Computed values

Calculations on cubic MoNa2O4 (uniaxially strained by +0.5% along [001]) with LAK yield an atomic volume of 13.2 A^3/atom. Experimentally, unstrained MoNa2O4 (Fd-3m) has a volume of 13.50 Å³/atom (298 K, diffraction).